First-principles data

crystal; space group; system; theory; result; lab value
BiBr3; C2/m; -; r²SCAN+rVV10; volume 35.3 Å³/atom; volume 36.37 Å³/atom (diffraction)
In2TeS; Pmn21, orthorhombic; under uniaxial strain of +2.4% in the [001] direction; GGA-PBEsol; "energy relative to the unstrained cell 3.741 meV/atom; uniaxial stress, positive in tension 1.808 GPa"; -